When GaAs (F-43m) is measured, the volume is 22.59 Å³/atom (diffraction). Calculations on zinc-blende GaAs in No. 216 with DFT (PBE) yield a volume per atom of 24.0 Å³/atom.
With DFT (PBEsol), we obtain for Ga3PAsSb in No. 156 a volume per atom of 23.7 Å³/atom.
With vdW-DF-cx, we obtain for LaI3 in No. 148 a volume per atom of 46.2 Å³/atom.
Calculations on InAlS3 in No. 161 with DFT (PBEsol) yield a volume per atom of 19.2 Å³/atom.
Calculations on CrFe in No. 221 with MEAM (force field) yield a volume per atom of 11.8 Å³/atom.
Calculations on ordered Sn0.5Si0.25Ge0.25O2 in No. 1 with DFT (PBE) yield a volume per atom of 18.8 Å³/atom.
Calculations on TaNbS2Se2 in C2/m with PBE+D3(BJ) yield a volume per atom of 20.3 Å³/atom.
Calculations on TiMo2Si6 in C222 with PET-MAD-S 1.6 (machine-learned potential) yield a volume per atom of 13.4 Å³/atom.